Calculated properties

Within DFT-PBEsol, CsBaCO3F (space group P-6m2) is found to have a lowest optical phonon frequency at Γ (imaginary shown as negative) of 67.20 cm-1, an orientationally averaged electronic relative permittivity ε_r,∞ of 2.597, a static refractive index n(0) averaged over directions of 1.611 and a Δn (n_e − n_o) of -0.111.
ZrRhBi (space group F-43m) was studied in PBEsol+DMFT, where its largest screened d-shell local moment in the paramagnetic phase equals 0.000 Bohr magnetons and its maximum equal-time d-shell moment equals 1.161 Bohr magnetons.
Within DFT-PBEsol, Ti2WAl3 (space group P-3m1) (remark: without LO-TO splitting) is found to have a maximum zone-center phonon frequency (no LO-TO splitting) of 380 cm-1.
Within PET-OMAD-S (machine-learned potential), Au3AgSr4P2Sb2 (space group Imm2) is found to have a heat of formation of -0.83 eV/atom.
TaHf3CN3 (space group Pm-3m) was studied in PET-OMAD-S (machine-learned potential), where its lowest optical phonon frequency at Γ (imaginary shown as negative) equals 74.98 cm-1.
Within DFT-r2SCAN, PtScLiSi (space group F-43m) (+2% biaxial strain parallel to (001), zero out-of-plane strain) is found to have a mean NN distance of 2.712 Å, a shortest Si–neighbor distance in the first coordination shell of 2.712 Å and a longest Si bond length in the first coordination shell of 2.712 Å.
Within mBEEF, In2B4As3Bi3 (space group P3m1) (lattice fixed to that of In2B4As3Sb3) is found to have a computed E_gap of 0.00 eV.
Within HISS, GaMgBa (space group P4/nmm) is found to have a computed E_gap of 0.00 eV.
In experiments on GaS (3R rhombohedral R-3m), the highest zone-centre phonon is 362 cm⁻¹ (film, Raman). Within DFT (LDA), GaS (space group R-3m) ([11-20]–[0001] shear strain: +1.5%) (remark: without LO-TO splitting) is found to have a maximum zone-center phonon frequency (no LO-TO splitting) of 368 cm-1.
Al4AsP3 (space group Pmm2) was studied in DFT-PBEsol, where its cell volume per atom equals 21.0 Å^3/atom.
Within DFT-r2SCAN, PbSi5 (space group C2/m) is found to have a lattice parameter along the a axis of 17.62 Å, a cell parameter along the b axis of 3.997 Å, a c of 8.008 Å, a ρ_calc of 4.204 g/cc, a mean NN distance of 2.396 Å and a conventional unit cell angle β of 103.1 degrees.
Zn3SSe2 (space group P3m1) was studied in SCAN, where its cell volume per atom equals 21.5 Å^3/atom.
Within DFT-r2SCAN, Al2Ga2N3P (space group Pmm2) is found to have a cell volume per atom of 12.8 Å^3/atom.
Hg2Cd2SSe3 (space group P3m1) was studied in DFT-PBEsol, where its bulk modulus B equals 53 GPa.
Within TM, AlBAs2 (space group P-4m2) (+1% (001) biaxial strain) is found to have a ΔE vs. the undeformed cell of 1.885 meV atom⁻¹ and a mean in-plane stress (negative in compression) of 1.681 GPa.
Within SCAN, Ag2NaCl3 (space group Immm) (remark: doubtful: it includes the strain energy of another functional's geometry) is found to have a heat of formation of -1.02 eV/atom.